Simulation summary

Task: estimate the GGA-PBEsol result for cubic ScN (remark: without LO-TO splitting).
Answer: highest zone-center phonon frequency 304 cm⁻¹
As measured, ScN (Fm-3m) has a highest zone-centre phonon of 340.7 cm⁻¹ (film, spectroscopic ellipsometry).

Task: estimate the GFN1-xTB (tight binding) result for InGaAlP3 in P3m1, No. 156 (remark: without LO-TO splitting).
Answer: highest zone-center phonon frequency 389 cm⁻¹

Q: What does PET-OMat-S (machine-learned potential) give for SnNbH4 in R-3m, No. 166 (remark: without LO-TO splitting)?
A: The highest zone-center phonon frequency is 1577 cm⁻¹.

Q: What does GGA-PBEsol give for CsRbOs4O12 in I-4m2 (remark: without LO-TO splitting)?
A: The highest zone-center phonon frequency is 758 cm⁻¹.

Task: estimate the MACE-MPA-0 (machine-learned potential) result for Cu2ScAl3O8 in R-3m (remark: without LO-TO splitting).
Answer: highest zone-center phonon frequency 648 cm⁻¹

Task: estimate the rev-vdW-DF2 result for WMoSe4 in P-6m2 (remark: without LO-TO splitting).
Answer: highest zone-center phonon frequency 343 cm⁻¹

Task: estimate the GGA-PBEsol result for HfSnO4 in Cmmm (remark: without LO-TO splitting).
Answer: highest zone-center phonon frequency 762 cm⁻¹

Task: estimate the GGA-PBE result for ScLaBiAlO6 in R3, No. 146 (remark: without LO-TO splitting).
Answer: highest zone-center phonon frequency 585 cm⁻¹

Task: estimate the GGA-PBEsol result for L12 MgAg3 in Pm-3m (+0.5% biaxial strain in the (001) plane) (remark: without LO-TO splitting).
Answer: highest zone-center phonon frequency 227 cm⁻¹

Task: estimate the r²SCAN result for chalcopyrite CdSiAs2 in I-42d (remark: without LO-TO splitting).
Answer: highest zone-center phonon frequency 386 cm⁻¹

Task: estimate the PET-OMat-S (machine-learned potential) result for Pb5S2Se3 in R-3m (remark: without LO-TO splitting).
Answer: highest zone-center phonon frequency 211 cm⁻¹

Q: What does GFN1-xTB (tight binding) give for PbSi2N4 in I-42d (remark: without LO-TO splitting)?
A: The highest zone-center phonon frequency is 826 cm⁻¹.